Calculated properties

Calculations on Y4Pt3Ga in Pmm2, No. 25 with DFT (r2SCAN) yield a bulk modulus of 99 GPa.
Calculations on the HoNiSi2(131) surface in Cmcm, No. 63 with DFT (r2SCAN) (remark: on (131), N next to Ho and Ni, H to Ni) yield a barrier to splitting adsorbed NH3 in r2SCAN of 1.13 eV, a barrier to splitting gaseous NH3 in r2SCAN of 0.05 eV and a transition-state energy for splitting NH3 in r2SCAN of 0.046 eV.
Calculations on AgMg15S16 in I4/mmm, No. 139 with r2SCANh yield a formation energy of -1.6 eV per atom.
Calculations on the Rb2NaYCl6(110) surface in Fm-3m, No. 225 with DFT (r2SCAN) yield an ionization potential of 7.2 eV.
With DFT (r2SCAN), we obtain for Ti2Ni21B6 in Fm-3m, No. 225 (non-spin-polarized) a calculated band gap of 0.0 eV.
With a hydrogen-like model (on r2SCAN+rVV10's band mass), we obtain for a Li interstitial defect (Li(i)) in wurtzite indium arsenide in P63mc, No. 186 (remark: a hydrogen-like estimate) a defect's donor level, below the conduction-band bottom of 0.00 eV and a defect's deepest level, from the nearer band edge of 0.00 eV.
With the study of adsorption in HSE06+D4 (starting from r2SCAN's structures), we obtain for the Zr4InC3(0001) surface in P63/mmc, No. 194 an adsorption energy of H by HSE06+D4 of -1.61 eV, an adsorption energy of N by HSE06+D4 of -3.23 eV and an adsorption energy of H less that of N by HSE06+D4 of 1.61 eV.
With the study of a defect (r2SCAN, against HSE06's band edges), we obtain for In at the Al position (InAl) in Ga7AlAs8 in F-43m, No. 216 a defect's formation energy in mid-gap, under the growth that favours it of 0.17 eV and a defect's formation energy in mid-gap on its cheapest site, under the growth that favours it of 0.17 eV.
With DFT (r2SCAN), we obtain for TmRuP in Pnma, No. 62 a shear modulus of 86 GPa and a Young's modulus of 220 GPa.
With DFT (r2SCAN), we obtain for a P interstitial defect (P(i)) in cobalt in Fm-3m, No. 225 a binding energy of one added P atom of -2.69 eV, a volume that one added P atom takes up of 15.6 Å³ and a change of the cell's net moment with one P atom added of -2.61 μB.
With hybrid DFT (HSE06), we obtain for baddeleyite-type tantalum oxynitride (remark: without LO-TO splitting) a highest zone-center phonon frequency of 857 cm⁻¹. When TaON (P21/c) is measured, the highest zone-centre phonon is 835 cm⁻¹ (powder, Raman at ambient conditions).
With DFT (r2SCAN), we obtain for ZnRu4O10 in P42/mnm, No. 136 a formation energy of -1.2 eV per atom.
With r2SCAN+rVV10, we obtain for NiGa15Bi8P8 in C2, No. 5 a bulk modulus of 64 GPa.
With DFT (r2SCAN), we obtain for the BiNb3O9(20-3) surface in P21/m, No. 11 a surface energy of 0.8 J/m².
With r2SCANh, we obtain for Cs6Mn3Cl14 in P3, No. 143 a calculated least direct gap of 1.34 eV, a calculated band gap with spin-orbit coupling of 1.31 eV, a density of 2.78 g/cm³ and an energy above competing phases of 54 meV/atom.
With hybrid DFT (HSE06), we obtain for SrLaAgS3 in Pnma, No. 62 a calculated least direct gap of 3.10 eV and a calculated band gap with spin-orbit coupling of 3.09 eV.